Simulation summary

compound & space group & case & lab value & functional & remark & result \\
\hline
BaTaO3 & Pm-3m & - & - & r²SCAN & doubtful & DOS near E$_{F}$ (about ±0.2 eV) 0.245 states/eV per atom \\
Mg5ZnO6 & C2/m & +1% biaxial strain in the (001) plane & - & GGA-PBE & - & conduction-band effective mass 0.31 m_0 \\
orthorhombic Ge$_{3}$Ni$_{3}$Si$_{2}$Y$_{2}$ & Ibam & - & - & GGA-PBE & - & magnetic moment 0.00 μB per atom \\
TlGaAlP3 & Imm2 & - & - & HSE06@PBE & - & theoretical E$_{g}$^dir 1.621 eV \\
rhombohedral indium gallium aluminum oxide In$_{2}$GaAlO$_{6}$ & R3 & - & - & SevenNet-l3i5 (machine-learned potential) & - & Voigt–Reuss–Hill shear modulus 77.21 GPa; aggregate Young's modulus Y (VRH) 202.7 GPa; elastic modulus C$_{11}$ 311.9 GPa; elastic modulus C$_{12}$ 144.3 GPa; elastic modulus C$_{13}$ 109.6 GPa; elastic modulus C$_{33}$ 280.5 GPa \\
demicheleite-(Cl) (BiClS) & - & uniaxial strain ∥ [010]: +3% & unstrained BiClS (Pnma): volume 25.79 Å³/atom (diffraction) & PBE+D3(BJ) & - & atomic volume 25.3 Å³/atom \\
cubic niobium oxide NbO & Pm$\bar{3}$m & under biaxial strain of +2% in the (001) plane, other dimensions fixed & - & GGA-PBEsol & - & softest optical mode frequency at q = 0 (negative if unstable) 140.0 cm^-1 \\
monoclinic S$_{6}$Sn$_{3}$Te$_{2}$Zr & Cm & (001) plane strained biaxially by +3.6% & - & PET-OMAD-S (machine-learned potential) & - & atomic volume 26.9 Å³/atom \\
LaKO2 & P63/mmc & - & LaKO2 (R-3m): volume 18.49 Å³/atom (diffraction) & SevenNet-0 (machine-learned potential) & - & atomic volume 22.3 Å³/atom \\
monoclinic ordered AlP$_{0.5}$As$_{0.5}$ & Pm & in the unit cell of Ga$_{2}$PAs & - & PBE0 & - & theoretical energy band gap 2.61 eV \\
tetragonal lanthanum yttrium aluminum oxide La$_{2}$YAl$_{3}$O$_{9}$ & P4/mmm & - & - & PBE0+D3(BJ) & - & theoretical energy band gap 5.39 eV \\
elpasolite F$_{6}$GaKRb$_{2}$ & - & - & - & PET-OMat-S (machine-learned potential) & - & atomic volume 18.1 Å³/atom \\